Calculated properties

## Ni3SO6 (R3), +0.75% biaxial strain in the (0001) plane
HSE06 results
remark: not the ground state
theoretical VBM–CBM gap: 3.0 eV

## InAlO<sub>3</sub> (indium aluminum oxide) (R32, #155)
PBEsol results
theoretical VBM–CBM gap: 2.5 eV

## hcp Mg, +2% biaxial strain in the (0001) plane
PBE results
theoretical VBM–CBM gap: 0.0 eV
measured: unstrained Mg (hex, P63/mmc): band gap 0 eV (a metal, no gap)

## ordered In<sub>0.5</sub>Al<sub>0.5</sub>N (P3m1, #156)
HSE06@PBE results
theoretical VBM–CBM gap: 1.7 eV
measured: In0.5Al0.5N (alloy, wurtzite, P63mc): optical gap 2.56 eV (film, sputtered on sapphire, degenerate n-type 10^20-10^21 cm-3, Burstein-Moss shifted)

## thiospinel CuIr<sub>2</sub>S<sub>4</sub>, -3% biaxial strain in the (001) plane
PBE results
theoretical VBM–CBM gap: 0.0 eV
measured: unstrained CuIr2S4 (triclinic charge-ordered low-temperature phase, P-1): band gap 0.15 eV (single crystal, infrared reflectance)

## rock-salt InN
HSEsol results
theoretical VBM–CBM gap: 0.9 eV
measured: InN (wurtzite, P63mc): band gap 0.7 eV (298 K, approximate)

## In<sub>2</sub>GeSiO<sub>7</sub> (Cm, #8), +1.5% uniaxial strain along [100], other dimensions held
PBE+D3(BJ) results
theoretical VBM–CBM gap: 2.3 eV

## ordered W<sub>0.5</sub>Mo<sub>0.5</sub>S<sub>2</sub> (P-6m2, #187), +1% biaxial strain in the (0001) plane
GW (G₀W₀@LDA) results
theoretical VBM–CBM gap: 1.2 eV
measured: unstrained W0.5Mo0.5S2 (alloy, P63/mmc): band gap 1.4 eV (photoluminescence at ambient conditions)

## W2MoS5Se (Cm), -1% uniaxial strain along [010]
GFN1-xTB (tight binding) results
theoretical VBM–CBM gap: 1.9 eV

## In<sub>2</sub>Ga<sub>2</sub>S<sub>2</sub>TeSe (P31m, #157)
PBE+D3(BJ) results
remark: doubtful: the gap is so narrow that the bands may be crossed or inverted
theoretical VBM–CBM gap: 0.0 eV

## NiCu2Al2 (R3m)
r²SCAN results
theoretical VBM–CBM gap: 0.0 eV

## GaS (P63mc)
revTPSS results
theoretical VBM–CBM gap: 1.5 eV
measured: GaS (P63/mmc): band gap 2.53 eV